First-principles data

When CuAl0.5Ga0.5Se2 (alloy) is measured, the band gap is 2.21 eV (single crystal, 10 K, from A exciton series, wavelength-modulated reflectivity). With r²SCAN, we obtain for Cu2GaAlSe4 in I-4 a calculated energy gap of 1.0 eV.
With PBEsol+DMFT, we obtain for rhombohedral TiLa2Te in R-3m, #166 (at the lattice parameters of La2IrTe) a calculated energy gap of 0.0 eV.
With r²SCAN, we obtain for tetragonal InSc2La in P4/mmm, #123 a calculated energy gap of 0.0 eV.
Calculations on HgIn4Sb4S in R3m (+2% uniaxial strain along [1-100], other dimensions held) with HSE06 yield a calculated energy gap of 0.2 eV.
Calculations on orthorhombic Ta2TiGe6 in C222, #21 with HSE06 yield a calculated energy gap of 0.0 eV.
Calculations on orthorhombic ZnSiN2 in Pna2_1, #33 with rev-vdW-DF2 yield a calculated energy gap of 3.4 eV.
Calculations on orthorhombic In4IrCoSr2 in Amm2, #38 with PBEsol+DMFT yield a calculated energy gap of 0.0 eV.
Calculations on orthorhombic MgCa2O3 in Immm, #71 (at p = 4.5 GPa) with mBEEF yield a calculated energy gap of 5.0 eV.
Calculations on orthorhombic Ir2SrGe2 in Fmmm, #69 with r²SCAN+SOC yield a calculated energy gap of 0.0 eV.
Calculations on monoclinic GaLaSe2 in P2_1, #4 (biaxially strained by +2% in the (001) plane) with PBEsol yield a calculated energy gap of 0.6 eV.
Calculations on orthorhombic NbAlPb2O6 in Pmm2, #25 with HSE06 yield a calculated energy gap of 2.9 eV.
Calculations on BiInSb2Te6 in R3m with HSE06+D3(BJ) yield a calculated energy gap of 0.3 eV.
With PBEsol, we obtain for monoclinic AgCoTe4 in P2/m, #10 (at p = 0.5 GPa) a calculated energy gap of 0.0 eV.
With HISS, we obtain for tetragonal AlCuO2 in I-42d, #122 (remark: doubtful) a calculated energy gap of 2.6 eV.
Calculations on tetragonal Ag5BrI4 in I4/mmm, #139 (biaxially strained by +2% in the (110) plane) with DSH+SOC yield a calculated energy gap of 2.3 eV.
Calculations on monoclinic PbTl2HgCl4 in C2/m, #12 (biaxially strained by -2% in the (100) plane) with r²SCAN+SOC yield a calculated energy gap of 1.9 eV.
Calculations on tetragonal RbCsTe in P4/nmm, #129 (biaxially strained by +1.5% in the (001) plane) with r²SCAN yield a calculated energy gap of 2.2 eV.
Calculations on orthorhombic GaInS2Se in Cmc2_1, #36 (-2.25% uniaxial strain parallel to [010]) with LDA yield a calculated energy gap of 1.2 eV.
Calculations on trigonal Al6PSb5 in P3m1, #156 with TASK yield a calculated energy gap of 1.3 eV.
With HSE06, we obtain for rhombohedral Zn3BeTe4 in R3m, #160 ([1-100]–[0001] shear strain: +6.75%) a calculated energy gap of 2.3 eV.
With r²SCAN+rVV10, we obtain for Na2H2ClF3 in Pm (+1.5% biaxial strain in the (001) plane) a calculated energy gap of 5.4 eV.
With mTASK, we obtain for cubic AlPdTiLi in F-43m, #216 (at the lattice parameters of LiZrPdAl) a calculated energy gap of 1.1 eV.
As measured, Nb2MgO6 (Pbcn) has an optical gap of 4.2 eV (single crystal, 15 K, optical absorption edge). With PBEsol, we obtain for orthorhombic Nb2MgO6 in Amm2, #38 a calculated energy gap of 3.4 eV.
With HSE06+D3(BJ), we obtain for monoclinic GeCl4 in C2/c, #15 (at p = 3 GPa) a calculated energy gap of 5.5 eV.